Computed values

Ta₂B (space group I4/m, No. 87), treated as non-magnetic / DFT-r2SCAN / volume 13.6 Å³/atom [observed: Ta2B (I4/mcm): volume 13.56 Å³/atom (diffraction)]
Mn₂Pd₅Au₅ (space group C2/m, No. 12) / DFT-r2SCAN / volume 16.0 Å³/atom